DFT results

r2SCAN+rVV10 gives TiTaSe₂Te₂ in P3m1 a calculated electronic band gap of 0.00 eV. PBEsol predicts that ordered Zr₀.₅Ti₀.₅O₂ in Pc (-0.75% uniaxial strain along [100]) has a distance from Ti to its farthest first-shell neighbor of 2.080 Å and an avg. transverse strain εT of 0.244 %. PBEsol gives germanium dioxide in C2/c (remark: doubtful) a directionally averaged hole effective mass (harmonic mean) of 5.426 m₀. PBE predicts that Ni₅Te₈ in P3̄m1 (on the lattice of Cr5Te8) has a near-Fermi-level density of states (DOS, window half-width ≈ 0.4 eV) of 0.651 states/eV per atom. PET-OMat-S (machine-learned potential) gives IrCoSi₂ in P2₁ a formation energy per atom of -0.57 eV atom⁻¹. r2SCAN gives ordered Sr₀.₅Ba₀.₅ZrO₃ in P4/mmm a density of 5.738 g/cm³ and a mean nearest-neighbour distance of 2.259 Å. PBEsol gives γ-HMnO₂ (at 8 GPa) an average volume per atom of 7.6 Å³ per atom. When HMnO2 (P21/c) at ambient pressure is measured, the volume is 8.45 Å³/atom (diffraction). SevenNet-l3i5 (machine-learned potential) predicts that Cu₂SiO₄ in I4₁/amd (+2.4% biaxial strain in the (001) plane, other dimensions held) has a strain energy of 16.90 meV/atom and a direction-averaged in-plane stress σip (positive for tension) of 9.751 GPa. PBEsol gives Ni₃Pd in P4/mmm a near-Fermi-level density of states (DOS, window half-width ≈ 0.2 eV) of 1.574 states/eV per atom, an average electron speed at the Fermi level of 2.427 10⁵ m/s, a spin polarisation of the electronic states near the Fermi level of -75.11 %, a largest local magnetic moment (spin contribution) of 0.754 Bohr magnetons, an intraband plasma frequency ωp (isotropic average) of 6.328 eV and an ab-plane unscreened plasma frequency of 6.545 eV. LAK predicts that LiMg in Pm3̄m (on the lattice of MgAg) has a near-Fermi-level density of states (DOS, window half-width ≈ 0.2 eV) of 0.367 states/eV per atom and an average electron speed at the Fermi level of 9.891 10⁵ m/s. PBEsol gives ordered Ga₀.₆Al₀.₄P₀.₆As₀.₄ in R3m (+1.5% shear strain between [0001] and [1-100]) an electron effective mass m* of 0.35 m₀. PBE predicts that SnSi₂Ge₃ in I4̄m2 (+1.5% biaxial strain in the (001) plane, other dimensions held) (remark: doubtful: the gap is so narrow that the bands may be crossed or inverted) has a calculated smallest direct gap of 0.064 eV. PBE0 predicts that Al₃In₃Sb₃PAs₂ in Cm (at 2 GPa) has a calculated electronic band gap of 1.48 eV. PBE predicts that PtFe₂Mn in Pmm2 (+1.5% uniaxial strain along [010]) has an avg. transverse strain εT of -0.523 %. PET-OMat-S (machine-learned potential) gives Al₂RhFe in Fm3̄m (on the lattice of LiRhAl2) a Hill shear modulus of 73.17 GPa, a Young's modulus (Voigt–Reuss–Hill average) of 179.8 GPa, a C11 of 205.1 GPa, a C12 of 63.07 GPa, a C44 of 74.64 GPa and a Poisson's ratio (Voigt–Reuss–Hill average) of 0.229. PET-MAD-S 1.6 (machine-learned potential) gives bismuth vanadate in Cmmm a softest optical mode frequency at q = 0 (negative if unstable) of -434.2 cm^-1. LDA predicts that titanium orthosilicate in P2 has a calculated smallest direct gap of 3.729 eV. PET-OMat-S (machine-learned potential) predicts that FeSi-type osmium monosilicide (remark: without LO-TO splitting) has a maximum zone-center phonon frequency (no LO-TO splitting) of 468 cm^-1. PBE+D3(BJ) gives SnSSe in C2/m (+1% uniaxial strain along [010], other dimensions held) (remark: doubtful) a directionally averaged hole effective mass (harmonic mean) of 0.756 m₀. PBE predicts that NbTaC in P3m1 (+1.5% uniaxial strain along [0001]) has an avg. transverse strain εT of -0.320 %. HSE06@PBE gives HfGe₂SiO₈ in Cmmm (+3.6% uniaxial strain along [010]) a calculated smallest direct gap of 4.113 eV. HSE06 gives BaAl2TiO6 in R32 a calculated smallest direct gap of 2.861 eV. rSCAN gives cubic aluminum phosphide (+2.4% biaxial strain in the (110) plane) a strain energy of 13.66 meV/atom and a direction-averaged in-plane stress σip (positive for tension) of 4.383 GPa. r2SCAN+rVV10 predicts that costibite cobalt antimony sulfide in Pmn2₁ (at 7.5 GPa) has a near-Fermi-level density of states (DOS, window half-width ≈ 0.2 eV) of 0.084 states/eV per atom.